Simulation summary

We ran PET-MAD-S 1.6 (machine-learned potential) on L10 PtPd (P4/mmm) and found that its energy relative to the CuPt-type phase is 18.94 meV per atom. We ran optB88-vdW on cubic InN (indium(III) nitride) (F-43m) and found that its volume is 16.0 Å3/atom. As measured, InN (P63mc) has a volume of 15.39 Å³/atom (diffraction). When cubic Ir2ZnGe (Fm-3m) is calculated with DFT-r2SCAN (remark: doubtful), the electron-phonon mass enhancement parameter λ is 0.406. When monoclinic YCuZn (C2/m) is calculated with DFT (LDA) (remark: doubtful: it includes the strain energy of another functional's geometry), the E_form is -0.33 eV atom⁻¹. When tetragonal MgLaZnIn2 (I4mm) is calculated with WC, the theoretical bandgap is 0.00 eV. We ran DFT-PBEsol on tetragonal SrMg2La (P4/mmm) (remark: doubtful) and found that its avg. Fermi velocity v_F is 2.729 10⁵ m/s. We ran DFT-r2SCAN on orthorhombic Cs3PO2S2 (Imm2) (remark: without LO-TO splitting) and found that its highest-frequency Γ mode without LO–TO splitting is 1074 cm-1. When triclinic Ti2Sn2TeS3Se4 (P1) is calculated with DFT-HSE06 (remark: doubtful: it includes the strain energy of another functional's geometry), the ΔE_mix vs. C2 TiSnS2Se2 and C2 TiSnTe2Se2 is 3.744 meV per atom. When cubic hafnium(IV) nitride is calculated with DFT-PBEsol, the volume is 10.5 Å3/atom. Experimentally, it has a volume of 10.75 Å³/atom (diffraction). We ran DFT-PBEsol on tetragonal Be2CuGaSe4 (I-42m) (remark: doubtful) and found that its conduction-band effective mass is 0.18 m₀. We ran DFT (LDA) on orthorhombic NiInSn (Ima2) (remark: doubtful: the cell and its end members may not have kept one structure) and found that its ΔE_mix vs. I4/mcm NiIn2 and I4/mcm NiSn2 is -21.70 meV per atom. When γ-titanium aluminide is calculated with DFT (LDA) (remark: without LO-TO splitting), the highest-frequency Γ mode without LO–TO splitting is 320 cm-1. When Pd3Al2GaO6 (C2/m) is calculated with DFT-HSE06, the D(E) averaged from about 0.4 eV below to about 0.4 eV above E_F is 0.077 states/eV per atom and the ΔE_mix vs. R-3m PdGaO2 and R-3m PdAlO2 is 4.489 meV per atom. When trigonal In6N2P3As (P3m1) is calculated with DFT-PBEsol, the E_form is 0.02 eV atom⁻¹. We ran DFT-PBEsol on Si5C (P-6m2) (-3% uniaxial strain along [1-100], other dimensions held) (remark: without LO-TO splitting) and found that its highest-frequency Γ mode without LO–TO splitting is 726 cm-1. When tetragonal Au4In3 (I4/mmm) is calculated with DFT-r2SCAN, the volume is 20.3 Å3/atom. When tetragonal IrPtCu2 (P4mm) is calculated with DFT-PBEsol, the resistivity ρ at 300 K is 14.8 micro-ohm cm. When monoclinic Au2CrInO4 (C2/m) is calculated with DFT-PBEsol (remark: not the ground state), the compression modulus is 156 GPa. We ran SCAN on orthorhombic TaTi3Si8 (C222) (remark: doubtful: it includes the strain energy of another functional's geometry) and found that its ΔE_mix vs. Fddd TiSi2 and Fddd TaSi2 is -16.72 meV per atom. When orthorhombic SiO2 (silicon dioxide) (C222_1) (P = 6 GPa) is calculated with PET-OMAD-S (machine-learned potential), the compression modulus is 48 GPa. As measured, SiO2 (amorphous, fused quartz) at ambient pressure has a bulk modulus of 36.9 GPa (293 K). When orthorhombic CdP2 (cadmium diphosphide) (Pna2_1) is calculated with r2SCAN+D3(BJ)-ATM, the volume is 23.1 Å3/atom. Experiment gives it a volume of 23.07 Å³/atom (diffraction). We ran v2-sregTM on rhombohedral Pb3SnO6 (R-3) and found that its harmonic average of the effective mass of holes over crystal directions is 1.601 m₀. When ε-nickel nitride (biaxial ε_∥ = -1.2%, (10-10) plane) is calculated with WC, the D(E) averaged from about 0.2 eV below to about 0.2 eV above E_F is 0.595 states/eV per atom. We ran HSE12+SOC on rhombohedral ZnHgGe2O6 (R3) and found that its volume is 10.0 Å3/atom.